Task: estimate the PBEsol result for CsK2Cu3As2 (R-3m) (at 4 GPa) (remark: doubtful).
Answer: low-frequency dielectric constant 12.8

Task: estimate the LDA result for Hf2ScN (P6_3/mmc) (-1.2% uniaxial strain along [11-20]).
Answer: calculated band gap 0.00 eV

Task: estimate the r2SCAN+D4 result for InGaZnO4 (IGZO) (R3m) (+2% biaxial strain in the (0001) plane).
Answer: calculated lowest direct bandgap 1.734 eV
Experiment gives unstrained InGaZnO4 (R-3m) a band gap of 3.27 eV (powder, optical gap).

Q: What does PBEsol give for Ba2Ag2SeTeF2 (P4mm) (+3% biaxial strain in the (100) plane)?
A: The cell volume per atom is 23.6 Å^3/atom.

Task: estimate the HSE06 result for YSF (yttrium sulfide fluoride) (P4/nmm).
Answer: mass density 4.011 g/cm3, mean NN distance 2.659 Å, a-axis lattice constant 4.400 Å, c-axis lattice parameter 5.986 Å and average distance from the S site to its 4 nearest neighbors 2.666 Å
Experimentally, it has a density of 4.79 g/cm³ (tetragonal PbFCl type, X-ray density) and a = 3.77, c = 6.8 Å (α (PbFCl type), X-ray powder diffraction).

Task: estimate the PBEsol result for Mn3Co (Pm-3m) (remark: doubtful; without LO-TO splitting).
Answer: highest Γ-point phonon frequency 225 cm^-1

Q: What does PBEsol give for BaLi2SiTe3Se (Cm)?
A: The harmonic mean of the directional hole effective masses is 0.510 m₀.

Task: estimate the MACE-MPA-0 (machine-learned potential) result for Cs2Sb2SeTe3 (P1).
Answer: Voigt–Reuss–Hill shear modulus 3.22 GPa, Young's modulus E in the Hill approximation 8.39 GPa, Poisson's ratio (Voigt–Reuss–Hill average) 0.303, polycrystalline longitudinal elastic wave velocity vl 1.653 km/s, polycrystalline transverse sound velocity 0.879 km/s and elastic-constant Debye temperature TD 80.26 K

Task: estimate the HSE06 result for Cu2In2Sb (P-3m1) (remark: without LO-TO splitting).
Answer: highest Γ-point phonon frequency 138 cm^-1

Q: What does PBEsol give for ScTi3Sb2P2 (P3m1)?
A: The cell volume per atom is 18.3 Å^3/atom.

Q: What does WC give for CdRh2In (Fm-3m)?
A: The density of states within about 0.4 eV of the Fermi energy is 0.410 states/eV per atom.

Q: What does PET-OMAD-S (machine-learned potential) give for Sn3Si5GeC3 (Cm) (remark: without LO-TO splitting)?
A: The highest Γ-point phonon frequency is 719 cm^-1.

Task: estimate the r2SCAN result for Ba2CdO3 (Immm).
Answer: calculated band gap 2.25 eV

Q: What does r2SCAN give for TaVGe (P4/nmm)?
A: The formation energy per atom is -0.43 eV atom⁻¹.

Task: estimate the r2SCAN+D3(BJ) result for Sn4S6TeSe (P3m1).
Answer: electron effective mass m* 0.42 m₀

Q: What does HISS give for Y3Fe2Zn (P4/mmm) (remark: doubtful)?
A: The softest optical mode frequency at q = 0 (negative if unstable) is 79.11 cm^-1.